{"formula": "TiSiC2", "sg": "Cm", "case": "(001) plane strained biaxially by -0.8%", "xc": "DFT-PBE", "mean atomic volume [Å^3/atom]": 11.7}
{"formula": "ZrTaCSi", "sg": "R3m", "xc": "DFT (r2SCAN)", "mean atomic volume [Å^3/atom]": 15.0}
{"formula": "Na2ReMoO6", "sg": "R-3", "xc": "DFT-PBE", "mean atomic volume [Å^3/atom]": 11.7}
{"formula": "Ge6S3SeTe2", "sg": "C2/m", "xc": "PET-MAD-S 1.6 (machine-learned potential)", "mean atomic volume [Å^3/atom]": 23.0}
{"formula": "triclinic CaGe2O5", "case": "uniaxial strain ∥ [010]: -1.5%", "xc": "DFT-PBE", "mean atomic volume [Å^3/atom]": 11.8, "experiment": "unstrained CaGe2O5 (P-1): volume = 11.35 Å³/atom (diffraction)"}
{"formula": "Ru4PdNi3Si4", "sg": "Pm", "case": "+1% uniaxial strain along [010]", "xc": "DFT-PBEsol", "mean atomic volume [Å^3/atom]": 12.3}
{"formula": "V2MnO4", "sg": "Fd-3m", "xc": "DFT-PBEsol", "remark": "not the ground state", "mean atomic volume [Å^3/atom]": 10.6, "experiment": "volume = 11.04 Å³/atom (diffraction)"}
{"formula": "MoTiGeSi3", "sg": "Amm2", "xc": "DFT-PBEsol", "mean atomic volume [Å^3/atom]": 14.0}